ScRh3B [Pm-3m] by anisotropic Eliashberg theory in r2SCAN => anisotropic Eliashberg Tc (r2SCAN, with any spin-orbit correction) 0.0 K
Li₂CdGeS₄ [Pmn2₁, no. 31] by HSE06 hybrid DFT => calculated band gap 3.47 eV [measured: band gap 3.1 eV]
MgFeC2 [Amm2] by r2SCAN meta-GGA => calculated direct gap Eg^dir 0.08 eV
Cu3MgV4O14 [P1] by r2SCAN+U+rVV10 => modulus of rigidity (G) 30 GPa, tensile modulus 79 GPa
Ho₂S [Pnma, no. 62] by r2SCAN meta-GGA => volume per atom 25.3 Å³/atom
Ti₃PtC₂ [P6₃/mmc, no. 194] by Eliashberg theory (on r2SCAN's linear response, with PBEsol's spin-orbit correction) => linear specific heat coefficient γel (r2SCAN, incl. any SOC correction) 12.47 mJ/(mol K²), anisotropic Eliashberg Tc (r2SCAN, with any spin-orbit correction) 2.1 K, electron-phonon coupling constant λ 0.59, isotropic Eliashberg Tc (r2SCAN, SOC-corrected where applicable) 1.9 K, clean-limit London penetration depth (r2SCAN, with any spin-orbit correction) 69 nm, coherence length ξ of the defect-free superconductor from r2SCAN, with any correction for spin-orbit interaction 149 nm
tetragonal dicopper sulfide by B3LYP => volume per atom 16.0 Å³/atom [measured: volume 15.02 Å³/atom (diffraction)]
CrVMoO₇ [P-1, no. 2] by derived from displacements and Berry phases for the dielectric response (r2SCAN+U) => mean polar phonon frequency 287 cm-1
Ti₄V₃Mn₅(013) surface [Amm2, no. 38] by r2SCAN meta-GGA => surface energy σ 2.23 J m-2
HfVO₄ [C2/m, no. 12] by r2SCAN+U => density 6.25 g/cm3, decomposition energy (negative if stable) 48 meV/atom
Cu2NiSiO5 [C2/m] by derived from displacements and Berry phases for the dielectric response (r2SCAN+U) => mean polar phonon frequency 216 cm-1
Ba₈In₂Ga [P-1, no. 2], gap: HSE06, wavelength: 193, period: 100, width: 30, height: 150 by Meep, on PBEsol => extinction ratio of the wire-grid polariser at a wavelength of 193 nm -4.3 dB, TM transmittance of the wire-grid polarizer at 193 nm 8 %
trizinc divanadate (Zn₃V₂O₈) [P-1, no. 2] by r2SCAN+U => total magnetic moment per atom 0.00 μB per atom
BaGaGe [P63/mmc] by r2SCAN meta-GGA => total magnetic moment per atom 0.00 μB per atom
Fe₆RhSi [P4/mmm, no. 123] by r2SCAN meta-GGA => CIELAB a* − b* -4.1
AgInSnSe₄ [I-4, no. 82] by r2SCAN+rVV10 => κL along a at 300 K (BTE, r2SCAN) 1.59 W/(m·K), lattice thermal conductivity along the b axis at 300 K (BTE, r2SCAN) 1.59 W/(m·K), phonon thermal conductivity along the c axis at 300 K from r2SCAN Boltzmann transport calculations 2.16 W/(m·K), phonon mean free path at 50% cumulative lattice thermal conductivity at 300 K (BTE, r2SCAN) 56.5 nm, mean κ_lat at 300 K with no phonon–isotope scattering (r2SCAN phonon BTE) 1.79 W/(m·K), relative weight of four-phonon processes in the scattering of heat-conducting phonons at 300 K (r2SCAN Boltzmann transport) 22.8 % [measured: AgInSnSe4 (alloy, I-42d): thermal conductivity 0.47 W/(m K) (295 K)]